First-principles data

According to GGA-PBE, ordered Ba0.5Sr0.5F2 [No. 74] has a computed band gap Eg of 6.3 eV.
According to GGA-PBE, ordered Zr0.5Ti0.5O2 [No. 11] (remark: doubtful: it includes the strain energy of another functional's geometry) has a formation energy from the elements of -3.2 eV/atom. As measured, ZrTiO4 (Pbcn) has a formation enthalpy of -2024.1 kJ/mol (298 K).
At the r2SCAN+D4 level, zinc-blende GaN [F-43m] shows a hole eff. mass (directional harmonic avg.) of 0.383 m_0. Measurements on GaN (wurtzite, P63mc) find a hole mass of 0.8 m_e.
According to PET-MAD-S 1.6 (machine-learned potential), ordered Hg0.5Zn0.5S [No. 186] has a c44 of 18.18 GPa, a Poisson's ratio νH in the Hill approximation of 0.354, a polycrystalline longitudinal elastic wave velocity vl of 3.856 km/s, a speed of sound (shear waves, polycrystal) of 1.832 km/s and a Debye temperature from elastic wave velocities of 216.8 K.
At the LDA level, PrOCl (praseodymium oxide chloride) [No. 129] (biaxially strained by +3% in the (001) plane) shows a strain perpendicular to the (001) plane of -3.180 %.
At the LDA level, ordered Ga0.75Al0.25As [No. 6] (+3% shear deformation between [001] and [100]) shows a hole eff. mass (directional harmonic avg.) of 0.133 m_0, a strain energy per atom of 2.210 meV/atom and a tangential stress of 1.053 GPa.
According to r²SCAN, Co6Ni5Rh [No. 156] has a magnetization M of 1.3 μ_B/atom.
At the PBE+D3(BJ) level, BiSbSe2Te [R3m] shows a wavenumber of the lowest-lying optical phonon at the Brillouin zone centre (negative if imaginary) of 45.50 cm^-1.
According to SevenNet-0 (machine-learned potential), ordered Ba2Hf0.5Zr0.5NbO6 [No. 123] has a shear modulus (VRH average) of 75.75 GPa and a VRH Young's modulus of 195.1 GPa.
According to GGA-PBEsol, CaPb2Zr2 [No. 129] has a density of 7.606 g/cc, a mean nearest-neighbor separation of 3.021 Å, a cell length a of 4.440 Å, a lattice constant c of 14.11 Å and a first-shell ⟨d⟩ at the Zr site of 3.064 Å.
According to EAM (force field), TaW3 [No. 166] (remark: doubtful: it relaxed to a cell whose proportions differ from the given one's by over 8%) has a c44 of 42.60 GPa.
According to PBEsol+D3, HgK4P2 [No. 166] has a computed band gap Eg of 1.0 eV.
At the HSE level, CuAu-I ordered InGaAs2 [P-4m2] (+1.5% biaxial strain in the (001) plane) shows a computed direct gap Eg,dir of 0.283 eV. Experimentally, unstrained Ga0.5In0.5As (alloy, F-43m) has a band gap of 0.75 eV.
At the GLLB-SC level, SbI3 (antimony(III) iodide) [No. 173] (uniaxial [11-20] strain of -3.6%, laterally clamped) shows a computed band gap Eg of 2.4 eV. In the lab, unstrained SbI3 (R-3) shows a band gap of 2.2 eV.
According to GGA-PBEsol, 3R-copper indium oxide (biaxially strained by +0.8% in the (11-20) plane) has a lattice constant c of 17.45 Å, a density of 6.331 g/cc, a mean nearest-neighbor separation of 1.923 Å, a shortest In nearest-neighbour distance of 2.188 Å, a longest In bond length in the first coordination shell of 2.201 Å and a strain perpendicular to the (11-20) plane of -0.809 %. As measured, unstrained CuInO2 (R-3m) has a = 3.292, c = 17.388 Å (diffraction).
According to r²SCAN, Nb2S5 [No. 55] (remark: doubtful) has a hole eff. mass (directional harmonic avg.) of 0.626 m_0.